Simulation summary

| Crystal | Symmetry | System | Theory | Result | observed |
|---|---|---|---|---|---|
| zincblende cadmium monosulfide | F-43m | (110) slab, 14.4 Å film | DFT-PBEsol | EA 4.56 eV | CdS (P63mc): electron affinity = 4.8 eV (single crystal, photoemission) |
| dhcp aluminium | P63/mmc | (0001) slab, 11.8 Å film | PET-OMat-S (machine-learned potential) | surface formation energy 0.73 J/m² | Al (Fm-3m): mean surface energy = 1.14 J/m² (at 23-32% of melting temperature, possibly oxidized surface, void annealing) |